Simulation summary

Mn2NiO24P6Ti3 [R3] | r2SCAN+U shifted to the HSE06 gap | refractive index at 589 nm (across c) 1.85 | refractive index at 589 nm (along c) 1.88
Dy6IrO12 [R-3] | r2SCAN shifted to the HSE06 gap | refractive index at 589 nm (across c) 2.55 | refractive index at 589 nm (along c) 2.61
Bi2F12Mg [P-1] | r2SCAN+rVV10 shifted to the HSE06 gap | refractive index at 589 nm (at 40° from c) 1.61 | refractive index at 589 nm (at 25° from b) 1.62 | refractive index at 589 nm (at 28° from a) 1.64
KClO4 [Pnma] | r2SCAN shifted to the HSE06 gap | refractive index at 589 nm (along a) 1.57 | refractive index at 589 nm (along b) 1.56 | refractive index at 589 nm (along c) 1.56 [experiment: refractive index 1.4724 (at 589 nm, tabulated value at the sodium D line), refractive index 1.4717]
AgCl4CsNa2 [Cmcm] | r2SCAN+rVV10 shifted to the HSE06 gap | refractive index at 589 nm (along a) 1.70 | refractive index at 589 nm (along b) 1.69 | refractive index at 589 nm (along c) 1.69
B2Co3O6 [P21212] | r2SCAN+U shifted to the HSE06 gap | refractive index at 589 nm (along a) 1.90 | refractive index at 589 nm (along b) 1.87 | refractive index at 589 nm (along c) 1.87 [experiment: B2Co3O6 (Pnnm): refractive index 1.84 (at 589 nm, least principal value)]
ErK3O6Sb2 [P-3m1] | r2SCAN shifted to the HSE06 gap | refractive index at 589 nm (across c) 1.94 | refractive index at 589 nm (along c) 1.85
BiCFO3 [P-62m] | r2SCAN shifted to the HSE06 gap | refractive index at 589 nm (across c) 1.96 | refractive index at 589 nm (along c) 2.16
FeIrKO6 [C2] | r2SCAN+U shifted to the HSE06 gap | refractive index at 589 nm (at 10° from a) 2.34 | refractive index at 589 nm (nearly perpendicular to the ab plane) 2.48 | refractive index at 589 nm (along b) 3.74
Aurivillius-phase SrBi2Ta2O9 [Cmc21] | r2SCAN shifted to the HSE06 gap | refractive index at 589 nm (along a) 2.26 | refractive index at 589 nm (along b) 2.27 | refractive index at 589 nm (along c) 2.27 [experiment: SrBi2Ta2O9 (Cmc21): refractive index 2.25 (film, at 1064 nm)]
C6H6NBr [P21/m] | r2SCAN+rVV10 shifted to the HSE06 gap | refractive index at 589 nm (along b) 1.55 | refractive index at 589 nm (at 27° from a) 1.84 | refractive index at 589 nm (at 30° from c) 2.03
CoMn4O8 [R-3m] | r2SCAN+U shifted to the HSE06 gap | refractive index at 589 nm (across c) 2.65 | refractive index at 589 nm (along c) 2.29
AuO3Y [Pbcm] | r2SCAN shifted to the HSE06 gap | refractive index at 589 nm (along a) 2.15 | refractive index at 589 nm (along b) 2.31 | refractive index at 589 nm (along c) 2.50
EuHI [P4/nmm] | r2SCAN+rVV10 shifted to the HSE06 gap | refractive index at 589 nm (across c) 2.32 | refractive index at 589 nm (along c) 2.28
Rb6PbCl8 [R-3] | r2SCAN shifted to the HSE06 gap + spin-orbit coupling | refractive index at 589 nm (across c) 1.71 | refractive index at 589 nm (along c) 1.70
C2H6NO4RbS2 [P21/c] | r2SCAN+rVV10 shifted to the HSE06 gap | refractive index at 589 nm (at 20° from a) 1.59 | refractive index at 589 nm (along b) 1.60 | refractive index at 589 nm (at 38° from c) 1.61
FrZnBr3 [C2/m] | r2SCAN+rVV10 shifted to the HSE06 gap | refractive index at 589 nm (at 39° from a) 1.79 | refractive index at 589 nm (along b) 1.83 | refractive index at 589 nm (at 39° from c) 1.83
Co3O14P4Sr [P21/c] | r2SCAN+U shifted to the HSE06 gap | refractive index at 589 nm (along b) 1.70 | refractive index at 589 nm (at 35° from a) 1.70 | refractive index at 589 nm (at 13° from c) 1.72
Ba5Cu2S6 [Pbam] | r2SCAN+rVV10 shifted to the HSE06 gap | refractive index at 589 nm (along a) 2.35 | refractive index at 589 nm (along b) 2.39 | refractive index at 589 nm (along c) 2.43
Cs4V2O7 [C2/m] | r2SCAN shifted to the HSE06 gap | refractive index at 589 nm (at 42° from c) 1.77 | refractive index at 589 nm (along b) 1.85 | refractive index at 589 nm (at 28° from a) 1.86
CdCl6MgSr [P-31c] | r2SCAN+rVV10 shifted to the HSE06 gap | refractive index at 589 nm (across c) 1.75 | refractive index at 589 nm (along c) 1.74
Br6Cs2PbSr [P4/mmm] | r2SCAN shifted to the HSE06 gap + spin-orbit coupling | refractive index at 589 nm (across c) 2.12 | refractive index at 589 nm (along c) 1.90
CsAgCdBr4 [P21/m] | r2SCAN+rVV10 shifted to the HSE06 gap | refractive index at 589 nm (along b) 1.89 | refractive index at 589 nm (perpendicular to the bc plane) 1.91 | refractive index at 589 nm (along c) 1.93
K2O2 [Immm] | r2SCAN shifted to the HSE06 gap | refractive index at 589 nm (along a) 1.55 | refractive index at 589 nm (along b) 1.66 | refractive index at 589 nm (along c) 1.51
ClI2Na7O2 [I4/mmm] | r2SCAN shifted to the HSE06 gap | refractive index at 589 nm (across c) 1.77 | refractive index at 589 nm (along c) 1.78
CeNp3O8 [Cmmm] | r2SCAN shifted to the HSE06 gap | refractive index at 589 nm (along a) 3.56 | refractive index at 589 nm (along b) 3.59 | refractive index at 589 nm (along c) 2.97
FeO4Y [I41/amd] | r2SCAN+U shifted to the HSE06 gap | refractive index at 589 nm (across c) 3.26 | refractive index at 589 nm (along c) 4.33
K2AgAsO4 [I-4] | r2SCAN shifted to the HSE06 gap | refractive index at 589 nm (across c) 1.74 | refractive index at 589 nm (along c) 1.72
Y2Au5F21 [P2/c] | r2SCAN shifted to the HSE06 gap | refractive index at 589 nm (perpendicular to the bc plane) 1.62 | refractive index at 589 nm (along c) 1.70 | refractive index at 589 nm (along b) 1.71
B3LaO10Sr4 [Cm] | r2SCAN shifted to the HSE06 gap | refractive index at 589 nm (at 20° from c) 1.71 | refractive index at 589 nm (along b) 1.72 | refractive index at 589 nm (at 32° from a) 1.74
YPTeS3 [P-1] | r2SCAN+rVV10 shifted to the HSE06 gap | refractive index at 589 nm (at 44° from c) 2.48 | refractive index at 589 nm (at 34° from b) 2.67 | refractive index at 589 nm (at 28° from a) 2.87
Rb3Na3CaBr8 [R-3m] | r2SCAN+rVV10 shifted to the HSE06 gap | refractive index at 589 nm (across c) 1.67 | refractive index at 589 nm (along c) 1.68